Calculations on IrSb3 in Im-3 with optB88-vdW yield a volume of 26 Å³ per atom. In experiments on it, the volume is 24.73 Å³/atom (diffraction).

Calculations on Na2B8O13 in P21/c with BEEF-vdW yield a volume of 11 Å³ per atom. In the lab, it shows a volume of 10.70 Å³/atom (diffraction).